DFT results

With r2SCAN, we obtain for Y8BTe4Se3 (space group R-3m) a cell length a of 8.305 Å and a c-axis length of 21.04 Å. Calculations on the Zn(Al) defect in Ti₄Al₃ (space group Cmmm) (sublattice concentration 1/12) with r2SCAN yield a cell length a of 5.129 Å, a lattice constant b of 8.899 Å, a c-axis length of 4.932 Å, a mean dopant–neighbour distance over the 12 closest atoms of 2.770 Å and a relative change in volume per atom of -0.525 %. Calculations on Cl substituting for S in Mg3CdS4 (space group P-43m) (1 in 16) with r2SCAN yield a cell length a of 5.749 Å, a mean dopant–neighbour distance over the 4 closest atoms of 2.659 Å and a relative change in volume per atom of 1.838 %. With r2SCAN, we obtain for BaPtGa₃ (space group I4mm) a cell length a of 4.512 Å, a c-axis length of 10.71 Å, a ρ_calc of 8.246 g cm⁻³, a mean nearest-neighbour (NN) spacing of 2.734 Å and a minimum atomic pair distance r_min of 2.570 Å. Calculations on Zr₂InAl (space group P4/mmm) with r2SCAN yield a cell length a of 3.074 Å, a c-axis length of 8.714 Å, a ρ_calc of 6.537 g cm⁻³, a mean nearest-neighbour (NN) spacing of 2.987 Å and a minimum atomic pair distance r_min of 2.958 Å. With r2SCAN+D3(BJ), we obtain for TaTe₃ (space group P2₁/m) a cell length a of 10.71 Å, a lattice constant b of 3.710 Å and a c-axis length of 11.53 Å. Calculations on L12 TiCo₃ (space group Pm3̄m) with r2SCAN (remark: doubtful) yield a cell length a of 3.586 Å, a ρ_calc of 8.094 g cm⁻³, a mean nearest-neighbour (NN) spacing of 2.535 Å and an average distance between Co and its 12 nearest neighbours of 2.535 Å. Experiment gives TiCo3 (Pm-3m) a = 3.612 Å (295 K). With r2SCAN, we obtain for Fe substituting for Cu in chalcopyrite CuGaS2 (space group I-42d) (1 in 8) a cell length a of 5.324 Å, a c-axis length of 10.53 Å, a mean dopant–neighbour distance over the 4 closest atoms of 2.299 Å and a relative change in volume per atom of 0.318 %. Calculations on In₃As₂Sb (space group P6₃mc) with r2SCAN yield a cell length a of 4.414 Å and a c-axis length of 21.84 Å. With r2SCAN, we obtain for TaNb2Mn3 (space group P4/mmm) a cell length a of 3.049 Å and a c-axis length of 9.152 Å. With HSE06, we obtain for Ga substituting for Pb (8-fold site) in PbZrO3 (space group Pbam) (1 in 8) a cell length a of 5.901 Å, a lattice constant b of 11.77 Å, a c-axis length of 8.196 Å, a mean dopant–neighbour distance over the 8 closest atoms of 2.649 Å and a relative change in volume per atom of -0.661 %. Calculations on LaTi₁₄Se₁₂ (space group Cm) with r2SCAN yield a cell length a of 13.93 Å, a lattice constant b of 10.72 Å and a c-axis length of 9.577 Å. Calculations on Al substituting for Ge (next to 1 Ge and 3 P) in Ge3AsP2 (space group C2/m) (1 in 18) with r2SCAN+D3(BJ) yield a cell length a of 15.49 Å, a lattice constant b of 3.687 Å, a c-axis length of 9.492 Å, a mean dopant–neighbour distance over the 4 closest atoms of 2.392 Å and a relative change in volume per atom of -2.255 %. Calculations on TaTi₂C₃ (space group P3̄m1) with r2SCAN yield a cell length a of 3.100 Å and a c-axis length of 7.560 Å. With r2SCAN, we obtain for La2InSi2 (space group P4/mbm) a cell length a of 7.530 Å and a c-axis length of 4.497 Å. Calculations on the Ge(Sb) defect (site 3 of 3) in a sheet of ScSb₃Se₄Te₂ (sublattice concentration 1/6) with r2SCAN yield a cell length a of 4.028 Å, a lattice constant b of 7.100 Å, a separation of the outermost nuclei along the surface normal of 6.869 Å, a mean dopant–neighbour distance over the 6 closest atoms of 3.000 Å and a change in the in-plane area per atom of -1.774 %.